First-principles data

According to PET-MAD-S 1.6 (machine-learned potential), tetragonal Bi4Sc5Te (No. 87) has a formation energy per atom of -0.98 eV/atom.
According to PBEsol, CaHgO2 (C2/m) has an average volume per atom of 17.0 Å^3/atom.
According to HSE06, Hg2ZnSTe2 (Cm) has a formation energy per atom of -0.37 eV/atom.
According to SevenNet-0 (machine-learned potential), the (001) surface of ScIrO4 (P21/c) (3.5 Å film) has a γ_surf of 0.78 J/m².
At the LDA level, a neutral Cu vacancy in CaCu2P2 (I4/mmm) (25-atom cell) shows a DOS near EF (about ±0.4 eV) of 0.242 states/eV per atom.
According to r²SCAN+SOC, orthorhombic copper germanium selenide (No. 36) (remark: doubtful: it includes the strain energy of another functional's geometry) has a formation energy per atom of -0.28 eV/atom. Experiment gives Cu2GeSe3 (Cc) a formation enthalpy of -173.9 kJ/mol, or -0.3004 eV/atom (powder, 298 K, EMF with a solid Cu+ electrolyte).
According to vdW-DF2, monoclinic ordered Sn0.25Ge0.75Te (No. 6) has a calculated maximum bandgap in the neighbourhood of the Fermi energy of 0.503 eV and a calculated energy separation between the highest filled and lowest empty states of 0.503 eV.
At the r²SCAN+SOC level, hexagonal C21Hf2Mo9W10 (No. 189) (far pair) (remark: doubtful: it includes the strain energy of another functional's geometry) shows a pair interaction energy (negative = attractive) of -0.025 eV.
According to LDA, monoclinic Ge4VW (No. 12) has a DOS near EF (about ±0.2 eV) of 0.390 states/eV per atom.
According to HSE06, the (11-20) surface plane of hexagonal C2Nb4SSn (No. 187) (6.5 Å film) (remark: doubtful) has a DOS near EF (about ±0.2 eV) of 0.442 states/eV per atom.
According to HSE06, Hf2TiNbN4 (R3m) (remark: doubtful: it includes the strain energy of another functional's geometry) has a formation energy per atom of -1.58 eV/atom.
At the r2SCAN level, the (100) surface plane of tetragonal Ge2HfNi2 (No. 129) (3.8 Å film) shows a calculated energy band gap of 0.00 eV.
According to PBEsol+DMFT, rhombohedral Al3Co3Cu (No. 160) has a largest long-lived d-shell local moment in the paramagnetic state of 1.050 μ_B and a maximum short-time (τ = 0) d-shell moment of 1.679 μ_B.
According to WC, the (001) surface plane of orthorhombic CaGeMg (No. 62) (16.6 Å film) has an electron affinity χ of 2.46 eV.
At the MACE-MPA-0 (machine-learned potential) level, Ti3TaIn2 (P-3m1) shows a c44 of 55.19 GPa, a Hill-averaged Poisson ratio of 0.318, a polycrystalline longitudinal elastic wave velocity vl of 4.867 km/s, an aggregate shear-wave velocity VS of 2.513 km/s and a θD^el of 318.3 K.
At the HISS level, the Zr_Fe^0 defect in tetragonal Al8Fe4Zr (No. 139) (26-atom cell) shows a DOS near EF (about ±0.4 eV) of 0.292 states/eV per atom, a DOS spin polarization near EF of -10.85 %, a net spin magnetic moment per cell of 12.85 μ_B and a maximum local spin moment of 2.468 μ_B.